compound & symmetry & theory & remark & result & experimental value \\
\hline
monoclinic TaScMn₂O₆ & P2₁/c, no. 14 & HSE06 & - & computed min. direct gap 4.43 eV; computed band gap with SOC 4.22 eV & - \\
maricite-type VMnAgO₄ & - & r2SCAN+U & - & O 2p orbital occupancy per atom 4.9; barycentre of the filled part of the O 2p band referenced to the valence band edge Ev -3.75 eV & - \\
orthorhombic Mn₂Zn₃O₇ & Cmc2₁, no. 36 & r2SCAN+U & - & hull distance 80 meV per atom; calculated density 6.05 g/cm³ & - \\
tetragonal Ti₂Y₂Ge₂N & I4/mmm, no. 139 & r2SCAN & - & electric field gradient Vzz at Y -2.66 ×10²¹ V/m²; Y-site field-gradient asymmetry parameter 0.00; electric field gradient Vzz at Ti -8.59 ×10²¹ V/m²; Ti-site field-gradient asymmetry parameter 0.25; unsigned quadrupole coupling constant (QCC) of Ti 51.3 MHz; highest NQR transition frequency for Ti 10.9 MHz & - \\
rhombohedral ordered Nd₂Zr₁.₅Ti₀.₅O₇ & R3̄m, no. 166 & r2SCAN & 4f levels left out & hull distance 14 meV per atom; calculated density 6.23 g/cm³ & - \\
cubic InRh₃C & Pm3̄m, no. 221 & r2SCAN & - & C 2p orbital occupancy per atom 3.1; C 2p-band center vs. EF (occupied states) -6.13 eV & - \\
Rb3LaU2Se6 & C2/m & r2SCAN+rVV10 & - & computed min. direct gap 0.26 eV; computed band gap with SOC 0.10 eV & - \\
Rb3CePm2Se6 & C2/m & r2SCAN+rVV10 & - & Rb 4p orbital occupancy per atom 6.0; barycentre of the filled part of the Rb 4p band referenced to the valence band edge Ev -11.68 eV; Ce 5d orbital occupancy per atom 1.7; Ce 4f orbital occupancy per atom 1.2; barycentre of the filled part of the Ce 4f band referenced to the valence band edge Ev -0.21 eV; Pm 5d orbital occupancy per atom 1.8 & - \\
tetragonal CdBaSbF & P4/nmm, no. 129 & r2SCAN with spin–orbit coupling & - & spin splitting ΔEVB 0.00 meV; valence-band linear Rashba/Dresselhaus spin-splitting coefficient 0.00 eV Å; spin-orbit-induced spin splitting in the conduction band 0.00 meV; linear spin-splitting coefficient of the conduction band 0.00 eV Å & - \\
tetragonal SnCaRb₂O₄ & I4̄, no. 82 & r2SCAN & - & electron DOS effective mass 0.45 m_0; Nc at room temperature 7.6e+18 cm^-3; spacing of the two lowest CBs 3.41 eV; effective hole mass 6.4 m_0; DOS effective mass m*_DOS (holes) 10 m_0; effective DOS Nv (T = 300 K) 8.5e+20 cm^-3 & - \\
orthorhombic La₇SbP₅ & Cmcm, no. 63 & r2SCAN+rVV10 & - & ΔEf -1.67 eV per atom & - \\
orthorhombic Au₃AgSi & Amm2, no. 38 & r2SCAN & - & atomic volume 18.6 Å³ per atom & - \\
orthorhombic Fe₃CaO₅ & Cmcm, no. 63 & HSE06 & - & highest Fe on-site moment magnitude within atom-centered spheres 3.92 Bohr magnetons & ordered moment = 4.124 μB (for Fe, 5 K, neutron powder diffraction) \\
BiSb2As & R3m & HSE06 & - & computed band gap with SOC 0.00 eV & - \\
orthorhombic Sn₄Ti₃Y₂ & Pnma, no. 62 & r2SCAN & - & density of electronic states at εF 0.54 per eV per atom & - \\
Pt3Ag2 & P-3m1 & r2SCAN & - & density of electronic states at εF 0.68 per eV per atom & - \\